1. O2Pd (Pnnm), gap: G0W0, wavelength: 248, thickness: 500: r2SCAN+rVV10 with independent particles and G0W0's gap spread of the onset of absorption between polarisations 0.12 eV, absorption coefficient at 248 nm 132.43 per μm, limiting solar efficiency of a film 500 nm thick 19.7 %, electronic permittivity by independent particles 17.77
2. BeI2 (Ibam): HSE06+D3 theoretical band gap 4.65 eV
3. BeS2Zn (P-4m2), temperature: 300, grain: 20, mass of: Be, mass: 65.4: Boltzmann equation in r2SCAN, with Be's mass set to 65.4 share of the lattice thermal conductivity that is tunnelling between modes at 300 K by the Boltzmann equation in r2SCAN, with one element's mass changed 0.31 %, share of the heat-carrying phonons' scattering that is by four-phonon collisions at 300 K by the Boltzmann equation in r2SCAN, with one element's mass changed 7.3 %, free path beyond which half of the heat is carried at 300 K by the Boltzmann equation in r2SCAN, with one element's mass changed 264.9 nm, lattice thermal conductivity along a at 300 K by the Boltzmann equation in r2SCAN, with one element's mass changed 26.80 W/(m K), lattice thermal conductivity along b at 300 K by the Boltzmann equation in r2SCAN, with one element's mass changed 26.80 W/(m K), lattice thermal conductivity along c at 300 K by the Boltzmann equation in r2SCAN, with one element's mass changed 23.11 W/(m K)
4. ReTcW2 (P42/mmc): r2SCAN net moment 0.00 μB/atom
5. AgAuCuTe6Y3 (P3m1): AMSET without the carriers' screening of phonons (r2SCAN's bands fitted to HSE06's, with spin-orbit coupling) mobility of holes at 900 K by AMSET 19 cm²/(V s), peak power factor with holes at 900 K by AMSET 8.1 μW/(cm K²), Seebeck coefficient with 10¹⁹ holes per cm³ at 900 K by AMSET 299 μV/K, peak figure of merit with holes at 900 K for an assumed lattice 0.36, mobility of holes at 900 K by AMSET along the second-best axis 26 cm²/(V s), rate at which polar phonons scatter holes in the pure crystal at 900 K 181.0 per ps
6. galena (PbS) (Fm-3m), temperature: 300, bands: hse06, carriers: holes, doping: 19: strained cells' stresses (r2SCAN+rVV10) longitudinal modulus, as AMSET was given it 105 GPa
7. MgSiN2 (Pmc21): HSE06 theoretical least direct gap 4.75 eV; vs measured: MgSiN2 (Pna21): smallest direct gap = 6.35 eV (film, optical transmittance)
8. BaSe2 (C2/c): r2SCAN+rVV10 density 4.94 g/cm³, energy above competing phases 17 meV/atom, cohesive energy 4.17 eV/atom; vs measured: BaSe2 (ThC2 type, C2/c): density = 4.94 g/cm³ (X-ray diffraction)
9. ordered Sn0.75Ge0.25 (P2/c): r2SCAN theoretical least direct gap 0.06 eV
10. KMgSb (P4/nmm): strained cells' stresses (r2SCAN+rVV10) longitudinal modulus, as AMSET was given it 49 GPa
11. N5Y6 (C2/m): r2SCAN net moment 0.00 μB/atom
12. O38TiW18 (P3): r2SCAN+U shear modulus 135 GPa, Young's modulus 340 GPa
13. CaHfO6Te (P312): r2SCAN net moment 0.00 μB/atom
14. CoGeTe (P21/c): HSE06 theoretical least direct gap 1.00 eV; vs measured: CoGeTe (orthorhombic, Pbca): band gap = 0.6 eV (approximate)
15. Cs2Hg2CdGeTe6 (C2/c): r2SCAN+rVV10 shear modulus 6 GPa, Young's modulus 18 GPa
16. F12In2O6RhTa3 (P-3): r2SCAN+rVV10 net moment 0.00 μB/atom
17. tetragonal Bi2Pd: r2SCAN+rVV10 exfoliation energy 39.4 meV/Å², exfoliation energy without the dispersion term 18.9 meV/Å²
18. CaY5P2S4 (P-3m1): r2SCAN energy of formation -2.21 eV/atom
19. In2NbS2 (P63/mmc): vdW-DF-cx energy of formation -0.79 eV/atom
20. Sb8Se3 (R-3m): Meep, on r2SCAN+D4 wire-grid extinction ratio at 248 nm 19.1 dB, wire-grid transmittance at 248 nm 48 %
21. Hg2O5Re (P-1): r2SCAN shear modulus 7 GPa, Young's modulus 19 GPa
22. O2SnZn (Pca21), wavelength: 589: HSE06 with independent particles absorption coefficient at 589 nm on HSE06's bands 0 per μm, electronic permittivity by independent particles on HSE06's bands 4.35, Abbe number on HSE06's bands 11.3
23. C2Ca (Pa-3): HSE06 energy of formation 0.05 eV/atom; vs measured: C2Ca (I4/mmm): formation enthalpy = -59.8 kJ/mol, or -0.2066 eV/atom (298 K)
24. CoNiSi4 (R-3m): r2SCAN volume 12.6 Å³/atom
25. F3KOTe (P21): HSE06 theoretical least direct gap 6.02 eV
26. HgIn (10-11) surface (R-3m): r2SCAN+rVV10 work function 4.06 eV
27. Ni3P2 (C2/m), (001) surface, no spin: r2SCAN work function 5.21 eV
28. ordered CsRb0.5K0.5HfMoN4 (Pca21): HSE06 theoretical band gap 2.99 eV
29. B4OSc3 (P-6m2): r2SCAN density 3.88 g/cm³, energy above competing phases 59 meV/atom, cohesive energy 6.41 eV/atom, states at Fermi level 0.34 per eV per atom
30. Cu3PSSe3 (Cm): r2SCAN energy of formation -0.24 eV/atom
31. Bi4Ti (P4/mcc): the Boltzmann equation for a metal (on r2SCAN's electron-phonon coupling, with PBEsol's spin-orbit correction) mean free path of electrons at 300 K in r2SCAN, with any correction for spin-orbit coupling 2.4 nm, phonon-limited resistivity at 300 K in r2SCAN, with any correction for spin-orbit coupling 120.69 μΩ cm, resistivity at 300 K of a square wire 8 nm wide in r2SCAN, with any correction for spin-orbit coupling 76.3 μΩ cm, Drude lifetime of the electrons at 300 K in r2SCAN, with any correction for spin-orbit coupling 4.7 fs, ratio of the highest to the lowest resistivity by direction 2.90, phonon-limited resistivity at 300 K along the best direction 67.95 μΩ cm
32. As2Ni3Se (P63/mmc), spin-orbit: if heavy: phonons alone in r2SCAN, at 300 K phonon-limited resistivity at 300 K in r2SCAN, with any correction for spin-orbit coupling 21.06 μΩ cm, mean free path of electrons at 300 K in r2SCAN, with any correction for spin-orbit coupling 4.6 nm